Computed values

| Crystal | Symmetry | Case | Functional | Remark | Result | experiment |
|---|---|---|---|---|---|---|
| MgAgAs-type TiPtGe | - | uniaxially strained by +2% along [111], zero transverse strain | PET-MAD-S 1.6+D3(BJ) (machine-learned potential) | - | ΔE vs. the undeformed cell 5.627 meV atom⁻¹; applied uniaxial stress (σ > 0 for tension) 5.159 GPa | - |
| BaMgAu2Zn2 | P-3m1 | on the lattice of BaMgAu2Al2 | GGA-PBEsol | - | N(E) within ~0.2 eV of EF 0.529 states/eV per atom; directionally averaged bare plasma frequency 5.259 eV; intraband plasma frequency ωp (E ∥ ab) 6.249 eV; bulk resistivity × MFP, directional mean 13.63 10⁻¹⁶ Ω m²; in-plane ρλ product 10.03 10⁻¹⁶ Ω m² | - |
| LiYRhBi | F-43m | - | PET-MAD-S 1.6 (machine-learned potential) | - | speed of sound (longitudinal, polycrystalline) 3.801 km s⁻¹; polycrystalline transverse sound velocity 1.900 km s⁻¹; Debye temperature derived from elastic moduli 237.0 K | - |
| Ca6MgCd3In2 | I4mm | - | GGA-PBEsol | without LO-TO splitting | ω_max(Γ) 208 cm⁻¹ | - |
| CaSnSSe | Pmm2 | - | PET-OMat-S (machine-learned potential) | - | cell volume per atom 26.1 A^3/atom | - |
| Pd3Zn | Pm-3m | -1.5% biaxial strain parallel to (001) | WC | - | lowest Γ-point phonon frequency excluding acoustic modes (imaginary reported as negative) 133.5 cm⁻¹ | - |
| BaAgZnAs2 | I-4m2 | at the lattice parameters of BaCuZnAs2 | r2SCAN meta-GGA | - | average distance from each atom to its closest neighbor 2.743 Å; average nearest-neighbor distance at the 4-coordinate Ag site 2.591 Å | - |
| Rb2ScCl5 | P4/mmm | - | GGA-PBEsol | - | bulk modulus B 13 GPa | - |
| Ti2TaAlC2 | P3m1 | - | MACE-MPA-0 (machine-learned potential) | - | E_f -0.78 eV per atom | - |
| KNa2VO4 | I-42m | - | vdW-DF3-opt2 | - | lowest Γ-point phonon frequency excluding acoustic modes (imaginary reported as negative) 119.4 cm⁻¹ | - |
| CuBC4N4 | P-43m | -2.4% biaxial strain parallel to (111) | r²SCAN+D3(BJ) | - | ΔE vs. the undeformed cell 2.324 meV atom⁻¹; average of the two in-plane principal stresses (tension taken as positive) -0.933 GPa | - |
| CsHO | Cmc21 | +3% biaxial strain parallel to (001) | DD-r²SCANH | - | calculated direct gap Eg,dir 7.345 eV | - |
| Cs2K2ZnSb2 | R-3m | - | r2SCAN meta-GGA | without LO-TO splitting | ω_max(Γ) 279 cm⁻¹ | - |
| ScRhAu2 | I4/mmm | - | PET-OMat-S (machine-learned potential) | - | E_f -0.65 eV per atom | - |
| Al2O3 | P63/mmc | under 8 GPa pressure | r2SCAN meta-GGA | - | cell volume per atom 8.7 A^3/atom | Al2O3 (R-3c) at ambient pressure: volume 8.48 Å³/atom (diffraction) |
| NaHgI3 | C2/m | - | GGA-PBEsol | - | calculated band-gap energy 1.51 eV | - |
| Mg2Cd3Se5 | I-4m2 | +0.5% biaxial strain parallel to (001) | GGA-PBEsol | without LO-TO splitting | ω_max(Γ) 307 cm⁻¹ | - |
| CrNbHfN3 | Imm2 | - | WC | - | net spin moment 0.38 μB per atom | - |
| ScTiRh | P4/nmm | on the lattice of ScTiCu | BEEF-vdW | - | calculated band-gap energy 0.00 eV | - |
| Ba2Zn3Ag | R-3m | - | GGA-PBEsol | - | in-plane ρλ product 10.84 10⁻¹⁶ Ω m²; ρ × λ parallel to the c axis 12.14 10⁻¹⁶ Ω m²; ν (Hill average) 0.380; speed of sound (longitudinal, polycrystalline) 2.806 km s⁻¹; polycrystalline transverse sound velocity 1.236 km s⁻¹; Debye temperature derived from elastic moduli 144.1 K | - |
| CdZn2Te3 | C2221 | - | DFT-LDA | - | effective mass of electrons 0.07 m_0 | - |
| In2S2BrI | Cm | - | SCAN+rVV10 | doubtful | harmonic mean of the directional hole effective masses 0.743 m_0 | - |
| Be2ZnCdSe4 | Pc | - | MACE-MPA-0 (machine-learned potential) | - | G_VRH 29.87 GPa; polycrystalline Young's modulus (Hill) 77.13 GPa; maximum zone-centre vibrational frequency of the computational cell 491.9 cm⁻¹; E_mix (ref. BeZnSe2 and BeCdSe2, both Pna21) 4.943 meV atom⁻¹; ν (Hill average) 0.291; speed of sound (longitudinal, polycrystalline) 4.553 km s⁻¹ | - |
| LaAu2Zn2 | I4/mmm | - | r²SCAN+SOC | - | N(E) within ~0.2 eV of EF 0.571 states/eV per atom | - |